{"compound": "infinite-layer SrCuO2", "method": "PBEsol+DMFT", "calculated bandgap [eV]": 0.0, "experiment": "SrCuO2 (Cmcm): optical gap 1.42 eV (roughly, for light polarised along the Cu–O chains, at 300 K, by optical absorption and photoreflectance, on a single crystal)"}
{"compound": "hafnium sulfide HfS", "space_group": "I41md", "system": "-1% equibiaxial strain in (001)", "method": "GGA-PBEsol", "volume per atom [Å³ per atom]": 16}
{"compound": "barium strontium magnesium oxide BaSrMg3O5", "space_group": "Imm2", "method": "r2SCAN meta-GGA", "hole conductivity effective mass (directional harmonic mean) [m0]": 0.893, "maximum zone-centre vibrational frequency of the computational cell [1/cm]": 614.8}
{"compound": "Mn2OsSi", "space_group": "Pmmm", "system": "-1.2% biaxial strain in the (100) plane", "method": "GGA-PBEsol", "remark": "doubtful", "length of lattice vector a [Å]": 2.926, "b-axis lattice constant [Å]": 3.974, "c-axis length [Å]": 4.057, "volumetric mass density [g cm⁻³]": 11.55, "mean nearest-neighbor separation [Å]": 2.468, "min. Os–1NN distance [Å]": 2.468}
{"compound": "tantalum silicide Ta3Si", "space_group": "I4/mmm", "method": "r2SCAN+rVV10", "density of states within about 0.2 eV of the Fermi energy [states/eV per atom]": 0.876}
{"compound": "hafnium zinc gallium oxide Hf4ZnGaO2", "space_group": "P-6m2", "method": "SOGGA11", "calculated bandgap [eV]": 0.0}
{"compound": "Ta-V-Cr-Co compound Ta6VCr2Co3", "space_group": "Immm", "method": "r2SCAN+rVV10", "remark": "doubtful", "total magnetic moment per atom [Bohr magnetons per atom]": 0.2}
{"compound": "tin silicide SnSi3", "space_group": "Imm2", "system": "uniaxial [001] strain of +1.6%, laterally clamped", "method": "r2SCAN meta-GGA", "energy relative to the unstrained structure [meV/atom]": 2.831, "tension-positive uniaxial stress [GPa]": 2.397}
{"compound": "Nb-Ni compound NbNi5", "space_group": "P-62m", "method": "DFT-LDA", "calculated bandgap [eV]": 0.0}
{"compound": "B5N3As2", "space_group": "Imm2", "method": "GFN1-xTB (tight binding)", "calculated direct band gap [eV]": 1.364}
{"compound": "Au2HgGeS2Se2", "space_group": "C2", "method": "PET-OMat-S+D3(BJ) (machine-learned potential)", "formation energy per atom [eV/atom]": -0.1}
{"compound": "CdZn4S3Se2", "space_group": "R3m", "method": "MACE-MPA-0 (machine-learned potential)", "softest optical mode frequency at q = 0 (negative if unstable) [1/cm]": 36.06}
{"compound": "Ge11Sn5", "space_group": "P3m1", "method": "r2SCAN meta-GGA", "volume per atom [Å³ per atom]": 27}
{"compound": "Ge2Sn", "space_group": "Imm2", "method": "r2SCAN meta-GGA", "volumetric mass density [g cm⁻³]": 5.469, "mean nearest-neighbor separation [Å]": 2.528, "length of lattice vector a [Å]": 4.225, "b-axis lattice constant [Å]": 12.68, "c-axis length [Å]": 5.986, "⟨d⟩ from the Sn site to its 4 NNs [Å]": 2.642}
{"compound": "MgCu2WO6", "space_group": "R3", "method": "GGA-PBEsol", "volumetric mass density [g cm⁻³]": 6.793, "mean nearest-neighbor separation [Å]": 1.898, "length of lattice vector a [Å]": 5.113, "c-axis length [Å]": 13.97, "mean first-shell distance at the Cu site [Å]": 1.988}
{"compound": "SrPb3Te4", "space_group": "Cmmm", "method": "mBJ", "remark": "doubtful", "electron band mass [m0]": 0.18}